r²SCAN+rVV10 run on PtSbSr in #187 finished: mean linear thermal expansion (100 K) = 10.1 ppm/K, mean linear thermal expansion (200 K) = 11.8 ppm/K, mean linear thermal expansion (300 K) = 12.2 ppm/K, mean linear thermal expansion (400 K) = 12.4 ppm/K, mean linear thermal expansion (500 K) = 12.5 ppm/K, mean linear thermal expansion (700 K) = 12.7 ppm/K
r²SCAN run on columbite MgNb2O6 finished: mean linear thermal expansion (100 K) = 1.9 ppm/K, mean linear thermal expansion (200 K) = 4.8 ppm/K, mean linear thermal expansion (300 K) = 6.3 ppm/K, mean linear thermal expansion (400 K) = 7.1 ppm/K, mean linear thermal expansion (500 K) = 7.6 ppm/K, mean linear thermal expansion (700 K) = 8.0 ppm/K
r²SCAN run on sillenite Bi12O20Ti finished: mean linear thermal expansion (1000 K) = 18.3 ppm/K
r²SCAN run on ε-Cu3Sn in #59 finished: mean linear thermal expansion (100 K) = 14.9 ppm/K, mean linear thermal expansion (200 K) = 18.4 ppm/K, mean linear thermal expansion (300 K) = 19.2 ppm/K, mean linear thermal expansion (400 K) = 19.5 ppm/K, mean linear thermal expansion (500 K) = 19.7 ppm/K, mean linear thermal expansion (700 K) = 19.8 ppm/K [experimental value: linear thermal expansion coefficient 19 10⁻⁶/K (polycrystal, 293 K, push-rod dilatometry from -50 to 200 C)]
r²SCAN run on Sc2GeSe in R-3m finished: mean linear thermal expansion (1000 K) = 12.5 ppm/K, mean linear thermal expansion (1300 K) = 12.4 ppm/K
r²SCAN run on CN3Ti4 in #221 finished: mean linear thermal expansion (100 K) = 2.3 ppm/K, mean linear thermal expansion (200 K) = 5.4 ppm/K, mean linear thermal expansion (300 K) = 7.1 ppm/K, mean linear thermal expansion (400 K) = 8.0 ppm/K, mean linear thermal expansion (500 K) = 8.5 ppm/K, mean linear thermal expansion (700 K) = 9.0 ppm/K
r²SCAN run on L-FMg2N finished: mean linear thermal expansion (100 K) = 2.9 ppm/K, mean linear thermal expansion (200 K) = 8.2 ppm/K, mean linear thermal expansion (300 K) = 10.7 ppm/K, mean linear thermal expansion (400 K) = 11.9 ppm/K, mean linear thermal expansion (500 K) = 12.6 ppm/K, mean linear thermal expansion (700 K) = 13.2 ppm/K
r²SCAN run on Ge2In6O9Pt in #225 finished: mean linear thermal expansion (100 K) = 5.4 ppm/K, mean linear thermal expansion (200 K) = 8.3 ppm/K, mean linear thermal expansion (300 K) = 9.5 ppm/K, mean linear thermal expansion (400 K) = 10.1 ppm/K, mean linear thermal expansion (500 K) = 10.4 ppm/K, mean linear thermal expansion (700 K) = 10.7 ppm/K
r²SCAN+U run on CaO5V2 in #59 finished: mean linear thermal expansion (1000 K) = 11.8 ppm/K
r²SCAN run on farringtonite Mg3O8P2 in #14 finished: mean linear thermal expansion (1000 K) = 10.3 ppm/K
r²SCAN+rVV10 run on alpha-MoTe2 finished: mean linear thermal expansion (1000 K) = 8.8 ppm/K, mean linear thermal expansion (1300 K) = 8.8 ppm/K
r²SCAN+U run on LaCrTeO6 in P-31c finished: mean linear thermal expansion (1300 K) = 5.3 ppm/K
r²SCAN+rVV10 run on zinc-blende CdTe in F-43m finished: mean linear thermal expansion (100 K) = 2.1 ppm/K, mean linear thermal expansion (200 K) = 3.9 ppm/K, mean linear thermal expansion (300 K) = 4.4 ppm/K, mean linear thermal expansion (400 K) = 4.5 ppm/K, mean linear thermal expansion (500 K) = 4.6 ppm/K, mean linear thermal expansion (700 K) = 4.7 ppm/K [experimental value: linear thermal expansion coefficient 5 10⁻⁶/K (300 K)]
r²SCAN+rVV10 run on ordered CdTe0.25Se0.75 in #215 finished: mean linear thermal expansion (1000 K) = 4.1 ppm/K, mean linear thermal expansion (1300 K) = 4.1 ppm/K
r²SCAN run on TiGe2 in P6222 finished: mean linear thermal expansion (100 K) = 8.1 ppm/K, mean linear thermal expansion (200 K) = 11.8 ppm/K, mean linear thermal expansion (300 K) = 12.8 ppm/K, mean linear thermal expansion (400 K) = 13.2 ppm/K, mean linear thermal expansion (500 K) = 13.4 ppm/K, mean linear thermal expansion (700 K) = 13.6 ppm/K
r²SCAN run on Gd3RuO7 in Cmc21 finished: mean linear thermal expansion (200 K) = 1.6 ppm/K, mean linear thermal expansion (300 K) = 2.8 ppm/K, mean linear thermal expansion (400 K) = 3.4 ppm/K, mean linear thermal expansion (500 K) = 3.7 ppm/K, mean linear thermal expansion (700 K) = 4.0 ppm/K, mean linear thermal expansion (1000 K) = 4.2 ppm/K